Simulation summary

LaMnInO5 (Pbam) by Boltzmann equation in r2SCAN+U => off-diagonal share of the phonon thermal conductivity at 300 K in an r2SCAN+U BTE calculation 5.47 %, mean relative phonon linewidth at 300 K (r2SCAN+U) 1.5 %
hexagonal dilithium peroxide by Boltzmann equation in r2SCAN+U+rVV10 => off-diagonal share of the phonon thermal conductivity at 300 K in an r2SCAN+U BTE calculation 6.82 %, lattice thermal conductivity along the least conductive direction at 300 K (BTE, r2SCAN+U) 6.24 W/mK, κ_lat anisotropy ratio (max/min) at 300 K from BTE calculations using r2SCAN with a Hubbard U correction 1.35, mean relative phonon linewidth at 300 K (BTE, r2SCAN+U) 3.60 %, isotropic average of κph (300 K, r²SCAN+U including dispersion interactions) 7.68 W/mK
Gd2MoO6 (C2/c) by Boltzmann equation in r2SCAN+U => off-diagonal share of the phonon thermal conductivity at 300 K in an r2SCAN+U BTE calculation 20.00 %, mean relative phonon linewidth at 300 K (r2SCAN+U) 2.4 %
Zn3CoFe8O16 (P-4m2) by Boltzmann equation in r2SCAN+U => off-diagonal share of the phonon thermal conductivity at 300 K in an r2SCAN+U BTE calculation 3.00 %, mean relative phonon linewidth at 300 K (BTE, r2SCAN+U) 1.90 %
olivine LiMgAsO4 by Boltzmann equation in r2SCAN+U => off-diagonal share of the phonon thermal conductivity at 300 K in an r2SCAN+U BTE calculation 16.22 %, κ_lat anisotropy ratio (max/min) at 300 K from BTE calculations using r2SCAN with a Hubbard U correction 1.62, lattice thermal conductivity along the least conductive direction at 300 K (BTE, r2SCAN+U) 2.48 W/mK, mean relative phonon linewidth at 300 K (BTE, r2SCAN+U) 5.62 %, average lattice thermal conductivity at 300 K (r2SCAN+U) 3.41 W/mK
In2V2O7 (C2/m) by Boltzmann equation in r2SCAN+U+rVV10 => off-diagonal share of the phonon thermal conductivity at 300 K in an r2SCAN+U BTE calculation 10.44 %, mean relative phonon linewidth at 300 K (BTE, r2SCAN+U) 3.44 %
FeAs2O6 (P-31m) by Boltzmann equation in r2SCAN+U => off-diagonal share of the phonon thermal conductivity at 300 K in an r2SCAN+U BTE calculation 1.43 %, mean relative phonon linewidth at 300 K (BTE, r2SCAN+U) 0.94 %
majindeite (Mg2Mo3O8) by Boltzmann equation in r2SCAN+U => off-diagonal share of the phonon thermal conductivity at 300 K in an r2SCAN+U BTE calculation 1.90 %, κ_lat anisotropy ratio (max/min) at 300 K from BTE calculations using r2SCAN with a Hubbard U correction 1.87, lattice thermal conductivity along the least conductive direction at 300 K (BTE, r2SCAN+U) 12.07 W/mK, mean relative phonon linewidth at 300 K (BTE, r2SCAN+U) 0.80 %, average lattice thermal conductivity at 300 K (r2SCAN+U) 19.1 W/mK
cadmium manganite (I41/amd) by Boltzmann equation in r2SCAN+U => off-diagonal share of the phonon thermal conductivity at 300 K in an r2SCAN+U BTE calculation 5.78 %, mean relative phonon linewidth at 300 K (r2SCAN+U) 1.9 %
LiIO3 (P63) by Boltzmann equation in r2SCAN+U => off-diagonal share of the phonon thermal conductivity at 300 K in an r2SCAN+U BTE calculation 15.44 %, κL,max/κL,min (r2SCAN+U, 300 K) 1.07, lattice thermal conductivity along the least conductive direction at 300 K (r2SCAN+U) 2.23 W/mK, mean relative phonon linewidth at 300 K (r2SCAN+U) 5.4 %, Tr(κph)/3 at 300 K from the phonon Boltzmann equation at the r2SCAN+U level 2.28 W/mK; vs observed: thermal conductivity 1.27 W/(m K) (in the basal plane, 298 K)
manganese metatitanate-II by Boltzmann equation in r2SCAN+U => off-diagonal share of the phonon thermal conductivity at 300 K in an r2SCAN+U BTE calculation 7.39 %, mean relative phonon linewidth at 300 K (BTE, r2SCAN+U) 2.31 %
Li2Ni2GaAlO6 (C2) by Boltzmann equation in r2SCAN+U => off-diagonal share of the phonon thermal conductivity at 300 K in an r2SCAN+U BTE calculation 6.21 %, mean relative phonon linewidth at 300 K (r2SCAN+U) 2.3 %
MnAs2O6 (P-31m) by Boltzmann equation in r2SCAN+U => off-diagonal share of the phonon thermal conductivity at 300 K in an r2SCAN+U BTE calculation 2.00 %, mean relative phonon linewidth at 300 K (BTE, r2SCAN+U) 1.02 %
gillespite-type CaCrSi4O10 by Boltzmann equation in r2SCAN+U => off-diagonal share of the phonon thermal conductivity at 300 K in an r2SCAN+U BTE calculation 41.69 %, mean relative phonon linewidth at 300 K (r2SCAN+U) 5.0 %
Mg2Ni3O8 (C2/m) by Boltzmann equation in r2SCAN+U => off-diagonal share of the phonon thermal conductivity at 300 K in an r2SCAN+U BTE calculation 1.38 %, κ_lat anisotropy ratio (max/min) at 300 K from BTE calculations using r2SCAN with a Hubbard U correction 1.92, lattice thermal conductivity along the least conductive direction at 300 K (BTE, r2SCAN+U) 15.69 W/mK, mean relative phonon linewidth at 300 K (BTE, r2SCAN+U) 0.77 %, Tr(κph)/3 at 300 K from the phonon Boltzmann equation at the r2SCAN+U level 25.15 W/mK
Li3Cr2VO6 (C2/m) by Boltzmann equation in r2SCAN+U => off-diagonal share of the phonon thermal conductivity at 300 K in an r2SCAN+U BTE calculation 5.32 %, mean relative phonon linewidth at 300 K (BTE, r2SCAN+U) 2.01 %
YMoO3 (Pnma) by Boltzmann equation in r2SCAN+U => off-diagonal share of the phonon thermal conductivity at 300 K in an r2SCAN+U BTE calculation 29.00 %, mean relative phonon linewidth at 300 K (r2SCAN+U) 6.5 %
Ca2VO3 (P-3m1) by Boltzmann equation in r2SCAN+U => off-diagonal share of the phonon thermal conductivity at 300 K in an r2SCAN+U BTE calculation 0.95 %, mean relative phonon linewidth at 300 K (BTE, r2SCAN+U) 0.84 %
BaCuO2(O2) (P-1) by Boltzmann equation in r2SCAN+U => off-diagonal share of the phonon thermal conductivity at 300 K in an r2SCAN+U BTE calculation 7.86 %, mean relative phonon linewidth at 300 K (r2SCAN+U) 3.9 %
MnSc2O4 (Fd-3m) by Boltzmann equation in r2SCAN+U => off-diagonal share of the phonon thermal conductivity at 300 K in an r2SCAN+U BTE calculation 3.00 %, mean relative phonon linewidth at 300 K (BTE, r2SCAN+U) 1.40 %
Mn2FeCr3O8 (R-3m) by Boltzmann equation in r2SCAN+U => off-diagonal share of the phonon thermal conductivity at 300 K in an r2SCAN+U BTE calculation 1.23 %, mean relative phonon linewidth at 300 K (r2SCAN+U) 0.8 %
SrMgV(PO4)2 (P-1) by Boltzmann equation in r2SCAN+U => off-diagonal share of the phonon thermal conductivity at 300 K in an r2SCAN+U BTE calculation 15.00 %, mean relative phonon linewidth at 300 K (BTE, r2SCAN+U) 2.60 %
ziesite (copper divanadate) by Boltzmann equation in r2SCAN+U => off-diagonal share of the phonon thermal conductivity at 300 K in an r2SCAN+U BTE calculation 31.00 %, mean relative phonon linewidth at 300 K (r2SCAN+U) 5.3 %
Bi4MnFe3O12 (P1) by Boltzmann equation in r2SCAN+U => off-diagonal share of the phonon thermal conductivity at 300 K in an r2SCAN+U BTE calculation 25.00 %, mean relative phonon linewidth at 300 K (BTE, r2SCAN+U) 4.90 %
MgCo2Mn2O8 (Imm2) by Boltzmann equation in r2SCAN+U => off-diagonal share of the phonon thermal conductivity at 300 K in an r2SCAN+U BTE calculation 0.43 %, mean relative phonon linewidth at 300 K (BTE, r2SCAN+U) 0.43 %
MgNiF6 (R-3) by Boltzmann equation in r2SCAN+U => off-diagonal share of the phonon thermal conductivity at 300 K in an r2SCAN+U BTE calculation 3.27 %, κ_lat anisotropy ratio (max/min) at 300 K from BTE calculations using r2SCAN with a Hubbard U correction 1.32, lattice thermal conductivity along the least conductive direction at 300 K (BTE, r2SCAN+U) 9.23 W/mK, mean relative phonon linewidth at 300 K (BTE, r2SCAN+U) 1.83 %, average lattice thermal conductivity at 300 K (r2SCAN+U) 10.23 W/mK
NiGeO3 (R3c) by Boltzmann equation in r2SCAN+U => off-diagonal share of the phonon thermal conductivity at 300 K in an r2SCAN+U BTE calculation 2.20 %, mean relative phonon linewidth at 300 K (BTE, r2SCAN+U) 1.33 %
MgVO3 (Cmcm) by Boltzmann equation in r2SCAN+U => off-diagonal share of the phonon thermal conductivity at 300 K in an r2SCAN+U BTE calculation 2.51 %, mean relative phonon linewidth at 300 K (BTE, r2SCAN+U) 1.63 %